Computed values

Formula; Space group; System; Functional; Remark; Highest optical phonon frequency at Γ [cm-1]; experiment
InAl2BP4; P3m1; -; PBEsol+D3(BJ); without LO-TO splitting; 690; -
magnesium diiodide; R-3m; biaxial ε∥ = +1.5%, (0001) plane; PBE+D3(BJ); without LO-TO splitting; 257; -
TiMoS4; P-6m2; -; GFN1-xTB (tight binding); "doubtful: it relaxed to a cell whose proportions differ from the given one's by over 8%; without LO-TO splitting"; 396; -
Ge5Si3; P3m1; at 6 GPa; GFN1-xTB (tight binding); without LO-TO splitting; 485; -
CsYOS; Pmm2; -; MACE-MPA-0 (machine-learned potential); without LO-TO splitting; 378; -
tungsten disulphide; P6_3/mmc; under uniaxial strain of -1% in the [11-20] direction; PBE+D3(BJ); without LO-TO splitting; 440; unstrained WS2 (P63/mmc): highest zone-centre phonon = 438.3 cm⁻¹ (powder, 300 K, infrared reflectance)
YSc3AlN5; R3m; -; PET-OMat-S (machine-learned potential); without LO-TO splitting; 647; -
YInN2; I4_1/amd; -; GGA-PBE; without LO-TO splitting; 478; -